crystal  symmetry  case  experiment  functional  remark  result
Cs2LiInCl6  Fm-3m  -  Cs2LiInCl6 (R-3m): volume = 28.02 Å³/atom (diffraction)  LDA  -  atomic volume 25.0 A^3/atom
Nb5Pt  C2/m  -  -  PBEsol  -  DOS near E_F (about ±0.2 eV) 0.812 states/eV per atom; Voigt–Reuss–Hill shear modulus 66.24 GPa; aggregate Young's modulus Y (VRH) 179.5 GPa; Poisson's ratio from the Hill-averaged bulk and shear moduli 0.355; polycrystalline longitudinal sound velocity 5.253 km s⁻¹; polycrystalline shear wave velocity 2.490 km s⁻¹
C7H10O5  P1  at 4 GPa  C7H10O5 (P1) at ambient pressure: volume = 8.71 Å³/atom (100 K, diffraction)  r2SCAN+D3(BJ)  -  atomic volume 7.0 A^3/atom
ZrCd2Sb  I-4m2  -  -  PBEsol  -  elastic Debye temperature θ_D 269.4 K
K2MgGeS4  I-42m  -  -  HSE06  -  E_form -1.13 eV/atom
Ti2Ag3  I4/mmm  at 10 GPa  -  HSEsol  -  total magnetic moment per atom 0.43 μB/atom
Ca2Ag2Ni7Au  Pm  -  -  MS-PBEl  doubtful: it includes the strain energy of another functional's geometry  E_form -0.04 eV/atom
LiNbO3-type ZnSnO3  R3c  +0.75% biaxial strain in the (11-20) plane  -  PBEsol+D3(BJ)  doubtful  harmonic average of the effective mass of holes over crystal directions 2.589 mₑ
ZnTaVO6  Cm  -  -  r2SCAN-L  -  atomic volume 11.7 A^3/atom
Cu3Se2  R32  +2.4% biaxial strain in the (0001) plane  -  PBEsol  -  DOS near E_F (about ±0.2 eV) 0.662 states/eV per atom; E(ε) − E(0) 5.300 meV/atom; avg. in-plane stress (+ = tension) 2.476 GPa
Pu2Rh2In  P4/mbm  +2.4% uniaxial strain along [100]  -  HISS  -  total magnetic moment per atom 2.05 μB/atom
La2Pd4Pt2Al  C2/m  +1.2% uniaxial strain along [001]  -  r2SCAN  -  a 9.861 angstrom; lattice constant b 5.732 angstrom; cell length c 6.296 angstrom; ρ 10.81 g/cc; ⟨d_NN⟩ 2.626 angstrom; shortest center-to-vertex distance in the Pt coordination polyhedron 2.492 angstrom